crystal & symmetry & case & observed & theory & result \\
\hline
cubic Cr$_2$HgS$_4$ & Fd$\bar{3}$m, cubic & - & ordered moment = 2.7 μB (for Cr, give or take 0.1, at 1.5 K, by neutron diffraction, on a powder) & GGA-PBE & near-Fermi-level density of states (DOS, window half-width ≈ 0.4 eV) 0.069 states/eV per atom; spin polarisation of the electronic states near the Fermi level 37.27 %; largest atomic spin magnetic moment 2.870 Bohr magnetons \\
monoclinic Ni$_2$Co$_3$Si$_{10}$ & C2/m, monoclinic & -2% uniaxial strain along [100] & - & LDA & near-Fermi-level density of states (DOS, window half-width ≈ 0.4 eV) 0.213 states/eV per atom; strain-induced change in total energy 4.128 meV atom⁻¹; σ (uniaxial, tension positive) -5.522 GPa \\
tetragonal Ti$_8$N$_5$ & P$\bar{4}$m2, tetragonal & -0.75% biaxial strain in the (100) plane & - & r²SCAN & near-Fermi-level density of states (DOS, window half-width ≈ 0.4 eV) 0.545 states/eV per atom; strain-induced change in total energy 1.438 meV atom⁻¹; average in-plane stress (σ$_{xx}$ + σ$_{yy}$)/2 (tensile > 0) -2.467 GPa \\
Re4Se3Te5 & Pm & - & - & r²SCAN & near-Fermi-level density of states (DOS, window half-width ≈ 0.4 eV) 0.286 states/eV per atom \\